Computed values

Calculations on Ga incorporated on the Au sublattice (5-fold site) in AlZn4Au3Sr2 (C222) (site fraction 1/9) with optB88-vdW (remark: doubtful: it includes the strain energy of another functional's geometry) yield a substitution energy of 0.7 eV.
With BEEF-vdW, we obtain for Nb incorporated on the Cd sublattice in wurtzite-stannite CdCu2SiS4 (site fraction 1/4) a net spin moment of the cell of 0.997 μB and a largest spin moment on one atom of 0.709 μB.
With DD-RSH-CAM+SOC, we obtain for Sr substituting for Ba (site 1 of 3) in Ba5In4S7Te4 (Imm2) (20% Sr) a computed widest gap near the Fermi level of 2.330 eV and a computed gap between filled and empty levels of 2.330 eV. When undoped Ba5In4S7Te4 (Imm2) is measured, the band gap is 2.13 eV (optical absorption edge).
With DFT-r2SCAN, we obtain for AuBa2O2I (11-20) (R-3m) (6.5-Å-thick slab) a computed band gap of 2.1 eV.
Calculations on the (10-10) surface of Sc6RhAs2 (P-62m) (12.7 Å film) with DFT-PBEsol yield a density of states within about 0.2 eV of the Fermi level of 1.188 states/eV per atom.
With DFT-HSE06, we obtain for a neutral missing O atom (5-fold site) in CuLaO3 (Imma) (40-atom supercell, referenced to the pure elements) (remark: doubtful: it includes the strain energy of another functional's geometry) a formation energy of -0.5 eV.
Calculations on neutral H in an interstitial position in CuAgO2 (P6_3/mmc) (32 atoms per supercell) with DFT-r2SCAN yield a largest spin moment on one atom of 0.984 μB.
With DFT-PBEsol, we obtain for Zn5NbHf4 (P4/mmm) (remark: doubtful: the cell is unstable against strain in DFT) an elastic constant C11 of 108.1 GPa, an elastic constant C12 of 167.1 GPa, an elastic constant C13 of 118.5 GPa, an elastic constant C33 of 161.7 GPa and an elastic constant C44 of 78.11 GPa.
Calculations on Cu incorporated on the Ag sublattice in 2H delafossite AlAgO2 (site fraction 1/8) with DFT-PBEsol yield a substitution energy of -0.2 eV.
With r²SCAN+D3(BJ)-ATM, we obtain for Al3Zn (110) (P4/mmm) (6.0-Å-thick slab) a density of states within about 0.2 eV of the Fermi level of 0.462 states/eV per atom.
With DFT-HSE06, we obtain for the (010) surface of Ga2AlPAs2 (Imm2) (5.9 Å film) a computed smallest direct gap of 1.319 eV.
Calculations on Pt incorporated on the Ni sublattice in Al4NiRu3 (I4/mmm) (site fraction 1/4) with optPBE-vdW yield a density of states within about 0.4 eV of the Fermi level of 0.442 states/eV per atom.
With DFT (LDA), we obtain for AlNiRuNb (110) (F-43m) (6.4-Å-thick slab) a density of states within about 0.2 eV of the Fermi level of 0.726 states/eV per atom.
With r²SCAN+rVV10+SOC, we obtain for BeZn2STe2 (P63mc) (remark: doubtful: it includes the strain energy of another functional's geometry) a formation energy of -0.6 eV per atom.
Calculations on B incorporated on the Ga sublattice (next to 3 N) in AlGaNAs (Cm) (site fraction 1/9) with DFT (LDA) (remark: doubtful: it includes the strain energy of another functional's geometry) yield a substitution energy of 0.6 eV.
With mBJ, we obtain for a neutral missing H atom in rock-salt KH (32 atoms per supercell) a net spin moment of the cell of 1 μB and a largest spin moment on one atom of 0.006 μB.